First-principles data

formula	space group	system	experimental value	theory	result
AlGaN₂	No. 156	-2.4% biaxial strain in the (11-20) plane, other dimensions held	Al0.5Ga0.5N (alloy, P63mc): electronic permittivity = 4.4 (film, in the basal plane, infrared ellipsometry)	PBE	lowest zone-center optical phonon frequency (negative if imaginary) 113.7 cm-1; one-third of the trace of the high-frequency dielectric tensor 5.043; orientationally averaged refractive index in the long-wavelength limit 2.246
SSe₃W₂	-	2D sheet, +1% biaxial strain in its plane	-	SCAN	total energy per atom referenced to zero strain 3.197 meV atom⁻¹; average in-plane stress (tensile positive) 1.676 N/m
C₂SiSn	No. 156	-	-	MACE-MPA-0 (machine-learned potential)	lowest zone-center optical phonon frequency (negative if imaginary) 73.20 cm-1
GeMgO₂	No. 129	-	-	LDA	V/N 12.5 Å³ per atom